BrF2I3Na2 (I4mm, #107)
functional: DFT (r2SCAN)
hole mass (harmonic mean over directions): 0.993 m_e
elastic constant C11: 23.34 GPa
elastic constant C12: 23.49 GPa
elastic constant C13: 6.37 GPa
elastic constant C33: 34.95 GPa

Pb3Sn2Se5 (I4/mmm), +0.5% biaxial strain in the (001) plane
functional: DFT (r2SCAN)
lattice constant a: 4.349 Å
lattice constant c: 30.57 Å
density: 7.203 g/cm³
mean distance to the nearest neighbour: 3.022 Å
shortest distance from Se to its first shell of neighbours: 2.992 Å
longest distance from Se to its first shell of neighbours: 3.142 Å

AlPSe (P21/m)
functional: rev-vdW-DF2
mean electron mass: 0.35 electron masses

Co4PSi3Y2 (P4mm, #99), +2% uniaxial strain along [110], other dimensions held
functional: DFT-PBEsol
density of states within about 0.2 eV of the Fermi level: 0.638 states/eV per atom
spin polarisation near the Fermi level: 15.50 %
largest spin moment on one atom: 0.394 μB
energy relative to the unstrained cell: 4.353 meV/atom
uniaxial stress, positive in tension: 5.107 GPa

tetragonal PbTiO3 (P4mm), +2.25% shear strain between [110] and [001]
functional: hybrid DFT (HSE06)
mean distance to the nearest neighbour: 1.960 Å
shortest distance from O to its first shell of neighbours: 1.716 Å
longest distance from O to its first shell of neighbours: 1.986 Å

Mn3CuAl4 (Pmmm), +1.2% biaxial strain in the (001) plane
functional: DFT-PBEsol
lattice constant a: 2.884 Å
lattice constant b: 4.226 Å
lattice constant c: 8.311 Å
density: 5.514 g/cm³
mean distance to the nearest neighbour: 2.523 Å
shortest distance from Cu to its first shell of neighbours: 2.550 Å

C14H4Te12 (P-1, #2)
functional: rVV10
calculated band gap: 0.15 eV

Cu2Sb-type manganese aluminum germanide (P4/nmm, #129), -0.5% uniaxial strain along [100]
functional: hybrid DFT (HSE06)
density of states within about 0.2 eV of the Fermi level: 0.263 states/eV per atom
spin polarisation near the Fermi level: -13.42 %
largest spin moment on one atom: 3.836 μB
expt.: unstrained MnAlGe (P4/nmm): ordered moment = 1.4 μB (powder, for Mn, neutron diffraction)

Ca3In2O6 (I4/mmm, #139), at 3 GPa
functional: r2SCAN-L
onset of strong absorption (10 per μm): 4.139 eV
reflectance at 589 nm: 13.71 %
refractive index at 589 nm: 2.176
extinction coefficient at 589 nm: 0.004
refractive index at 193 nm: 2.351
extinction coefficient at 193 nm: 1.171

Ag3Cd3Mg2 (P-6m2, #187)
functional: PET-OMAD-S (machine-learned potential)
lowest optical phonon at the zone centre (negative if imaginary): 82.36 cm⁻¹

Sc3IrZn2 (I4/mmm), +2% biaxial strain in the (001) plane, other dimensions held
functional: PET-OMat-S (machine-learned potential)
energy relative to the unstrained cell: 9.361 meV/atom
mean in-plane stress, positive in tension: 4.001 GPa

AgCoLa2Mg (P4/mmm, #123)
functional: hybrid DFT (HSE06)
calculated band gap: 0.00 eV

AlHf2N (R3m, #160)
functional: TM
density of states within about 0.2 eV of the Fermi level: 0.352 states/eV per atom
mean Fermi velocity: 5.160 10⁵ m/s

Co2Ti5 (C2/c, #15), +2% uniaxial strain along [010]
functional: DFT (r2SCAN)
lattice constant a: 13.53 Å
lattice constant b: 5.689 Å
lattice constant c: 5.568 Å
density: 5.543 g/cm³
mean distance to the nearest neighbour: 2.332 Å
shortest distance from Co to its first shell of neighbours: 2.305 Å

CaIrPb2 (Cmcm), -1% biaxial strain in the (001) plane
functional: HSEsol
calculated band gap: 0.00 eV

K3NbO4 (I-42m, #121)
functional: SevenNet-l3i5 (machine-learned potential)
elastic constant C44: 15.06 GPa
Poisson's ratio (Hill average): 0.357
longitudinal speed of sound in a polycrystal: 4.496 km/s
transverse speed of sound in a polycrystal: 2.119 km/s
elastic Debye temperature: 251.8 K